Q: What does PBEsol give for CoAuSn (space group I4/mmm, no. 139)?
A: The density of electronic states g(E) within roughly 0.2 eV on either side of the Fermi level is 0.837 states/eV per atom.

Task: estimate the SevenNet-l3i5+D3(BJ) (machine-learned potential) result for C₁₆H₂₂Br₆F₂Sb₂Sn (space group P1̄, no. 2).
Answer: formation energy -0.23 eV per atom

Q: What does PBEsol give for Co₂Al (space group P6₃/mmc, no. 194)?
A: The magnetization M is 0.65 μB per atom.

Task: estimate the HSE06 result for YNi₂TaO₆ (space group R3, no. 146) (using the ScNi₂TaO₆ cell parameters).
Answer: bulk modulus B_0 210 GPa

Measurements on unstrained C8H10N2O6 (P1) find a volume of 9.63 Å³/atom (293 K, diffraction).
Task: estimate the r2SCAN+D3(BJ) result for C₈H₁₀N₂O₆ (space group P1, no. 1) (+2.4% [100] uniaxial strain).
Answer: atomic volume 9.0 A^3/atom

Q: What does HSE06+D3(BJ) give for ScCuP₂Se₆ (space group P3̄1c, no. 163)?
A: The calculated minimum direct band gap is 1.876 eV.

Q: What does PBEsol give for Ba₂SnBi₂ (space group Ibam, no. 72)?
A: The atomic volume is 40.5 A^3/atom.

Q: What does mBEEF give for ZrIr₂Co (space group P4/mmm, no. 123)?
A: The density of electronic states g(E) within roughly 0.2 eV on either side of the Fermi level is 0.719 states/eV per atom and the mean magnitude of the group velocity on the Fermi surface is 4.490 10⁵ m/s.

Q: What does PBEsol give for RuIr₆Ni (space group P4/mmm, no. 123)?
A: The bulk modulus B_0 is 361 GPa.

Task: estimate the LDA (VWN) result for Sc₂Ti₃N₄ (space group P3̄m1, no. 164).
Answer: density of electronic states g(E) within roughly 0.2 eV on either side of the Fermi level 0.479 states/eV per atom

Q: What does PET-OMAD-S (machine-learned potential) give for Sr₄Mg₄SnGe₃ (space group Pm, no. 6)?
A: The bulk modulus B_0 is 39 GPa.

Task: estimate the rev-vdW-DF2 result for SnClI (space group Pnma, no. 62) (remark: doubtful).
Answer: direction-averaged hole mass m_h (harmonic mean) 0.606 m₀